We ran r2SCAN + SOC on KNaCuP in P21/m and found that its r2SCAN band gap with spin-orbit coupling is 0.98 eV. When AgIn2SbTe2 in Cmc21 is calculated with r2SCAN + SOC, the r2SCAN band gap with spin-orbit coupling is 0.17 eV. We ran r2SCAN + SOC on TlCdClF2 in P4mm and found that its r2SCAN band gap with spin-orbit coupling is 2.97 eV. When ScNbSi2O8 in I-4m2 is calculated with r2SCAN + SOC, the r2SCAN band gap with spin-orbit coupling is 3.35 eV. When Rb2LaYS4 in P2/m is calculated with r2SCAN + SOC, the r2SCAN band gap with spin-orbit coupling is 2.74 eV. When KAgCrO4 in P21/m is calculated with r2SCAN + SOC, the r2SCAN band gap with spin-orbit coupling is 1.92 eV. When ordered In1.5Ga0.5O3 in R-3 is calculated with r2SCAN + SOC, the r2SCAN band gap with spin-orbit coupling is 2.03 eV. We ran r2SCAN + SOC on NaBiPd2F8 in I422 and found that its r2SCAN band gap with spin-orbit coupling is 1.14 eV. We ran r2SCAN + SOC on C15H16BrNO4 in P21 and found that its r2SCAN band gap with spin-orbit coupling is 3.99 eV. We ran r2SCAN + SOC on silver hexafluorogermanate in P21/c and found that its r2SCAN band gap with spin-orbit coupling is 2.54 eV. We ran r2SCAN + SOC on Cs5KF6 in C2/m and found that its r2SCAN band gap with spin-orbit coupling is 6.17 eV. When Cs2SnS4 in C2/m is calculated with r2SCAN + SOC, the r2SCAN band gap with spin-orbit coupling is 2.35 eV. We ran r2SCAN + SOC on LuBi3O6 in R-3 and found that its r2SCAN band gap with spin-orbit coupling is 2.50 eV. We ran r2SCAN + SOC on FrBiF6 in R-3 and found that its r2SCAN band gap with spin-orbit coupling is 3.59 eV. When Cs2BiWO4(PO4) in Ibca is calculated with r2SCAN + SOC, the r2SCAN band gap with spin-orbit coupling is 3.85 eV. We ran r2SCAN + SOC on C2H6AuO2PS2 in P-1 and found that its r2SCAN band gap with spin-orbit coupling is 2.55 eV. We ran r2SCAN + SOC on scheelite-type potassium pertechnetate in I41/a and found that its r2SCAN band gap with spin-orbit coupling is 3.72 eV. When Ba2P6O17 in P21 is calculated with r2SCAN + SOC, the r2SCAN band gap with spin-orbit coupling is 6.26 eV. When RbPBr3 in P-1 is calculated with r2SCAN + SOC, the r2SCAN band gap with spin-orbit coupling is 2.48 eV. We ran r2SCAN + SOC on La2GaSbO7 in Imma and found that its r2SCAN band gap with spin-orbit coupling is 2.96 eV. We ran r2SCAN + SOC on Rb2SnTe5 in I4/mcm and found that its r2SCAN band gap with spin-orbit coupling is 0.76 eV. We ran r2SCAN + SOC on K3LiCr2O8 in P-3m1 and found that its r2SCAN band gap with spin-orbit coupling is 3.24 eV. When Rb2AgAsCl6 in Fm-3m is calculated with r2SCAN + SOC, the r2SCAN band gap with spin-orbit coupling is 1.36 eV. When Na5YW4O16 in I41/a is calculated with r2SCAN + SOC, the r2SCAN band gap with spin-orbit coupling is 5.04 eV. When thallium(I) dichromate in P-1 is calculated with r2SCAN + SOC, the r2SCAN band gap with spin-orbit coupling is 2.26 eV. We ran r2SCAN + SOC on orthorhombic lithium gallium sulfide and found that its r2SCAN band gap with spin-orbit coupling is 3.64 eV. Measurements on it find an optical gap of 4.02 eV (at 80 K, from a Tauc plot of absorption, on a single crystal). When KZnAsSe3 in P21/m is calculated with r2SCAN + SOC, the r2SCAN band gap with spin-orbit coupling is 1.40 eV. We ran r2SCAN + SOC on C5H6OS2 in P21/c and found that its r2SCAN band gap with spin-orbit coupling is 3.37 eV. When Rb2ReH9 in P-62m is calculated with r2SCAN + SOC, the r2SCAN band gap with spin-orbit coupling is 5.45 eV. We ran r2SCAN + SOC on LaInTe2 in Amm2 and found that its r2SCAN band gap with spin-orbit coupling is 0.29 eV. When BaMg2P2 in Fddd is calculated with r2SCAN + SOC, the r2SCAN band gap with spin-orbit coupling is 1.30 eV. When NbSe2Br2 in C2/m is calculated with r2SCAN + SOC, the r2SCAN band gap with spin-orbit coupling is 1.07 eV.